Simulation summary

Q: What does SevenNet-0 (machine-learned potential) give for Mn4HgPb [P-6m2] (-1.2% biaxial strain in the (10-10) plane)?
A: The energy relative to the unstrained cell is 1.366 meV/atom and the mean in-plane stress, positive in tension is -1.047 GPa.

Q: What does PBEsol give for FeOsBi₂I₂ [P2/m]?
A: The volume is 23.8 Å³ per atom.

Q: What does r2SCAN give for ZrTiTa₂Si₂ [Amm2] (at 12 GPa)?
A: The lattice constant a is 4.354 Å, the lattice constant b is 3.597 Å, the lattice constant c is 12.08 Å, the density is 9.776 g/cm³, the mean distance to the nearest neighbour is 2.565 Å and the shortest distance from Si to its first shell of neighbours is 2.513 Å.

Task: estimate the PBE result for Y₂TaNbO₈ [P2].
Answer: volume 12.5 Å³ per atom

Q: What does PBE give for ScInAlN₃ [Imm2] (uniaxially strained by -0.5% along [100])?
A: The longest distance from Sc to its first shell of neighbours is 2.320 Å and the mean transverse strain is 0.112 %.

Q: What does HSE06@PBE give for YInAlN₃ [Imm2]?
A: The computed smallest direct gap is 2.253 eV.

Q: What does PBE give for Pd [Im-3m]?
A: The volume is 15.4 Å³ per atom.
In experiments on Pd (Fm-3m), the volume is 14.71 Å³/atom (diffraction).

Task: estimate the rev-vdW-DF2 result for Ge₂InSbTe₅ [P3m1] (uniaxially strained by -0.5% along [11-20]).
Answer: lattice constant a 4.242 Å, lattice constant c 17.26 Å, density 6.316 g/cm³, mean distance to the nearest neighbour 2.931 Å, shortest distance from In to its first shell of neighbours 2.930 Å and longest distance from In to its first shell of neighbours 3.138 Å
Experimentally, unstrained Ge2InSbTe5 (trigonal, P-3m1) has a density of 6.4356 g/cm³ (X-ray density from lattice parameters).

Task: estimate the PBE result for Zn6B2C3O3 [Pmm2] (at 3 GPa).
Answer: lattice constant a 3.020 Å, lattice constant b 6.444 Å, lattice constant c 8.244 Å, density 5.154 g/cm³, mean distance to the nearest neighbour 1.755 Å and shortest distance from C to its first shell of neighbours 1.416 Å

Q: What does PET-OMat-S+D3(BJ) (machine-learned potential) give for LaTaO₄ [P2/c]?
A: The volume is 13.8 Å³ per atom.
Measurements on LaTaO4 (Cmc21) find a volume of 13.72 Å³/atom (diffraction).

Q: What does SevenNet-l3i5 (machine-learned potential) give for beta-CuBr [P63mc]?
A: The shear modulus (Hill average) is 9.73 GPa, the Young's modulus (Hill average) is 27.27 GPa, the elastic constant C11 is 59.59 GPa, the elastic constant C12 is 42.56 GPa, the elastic constant C13 is 35.53 GPa and the elastic constant C33 is 68.00 GPa.

Task: estimate the HSE06@PBE result for rutile-type BeF2 [P42/mnm].
Answer: computed band gap 11.12 eV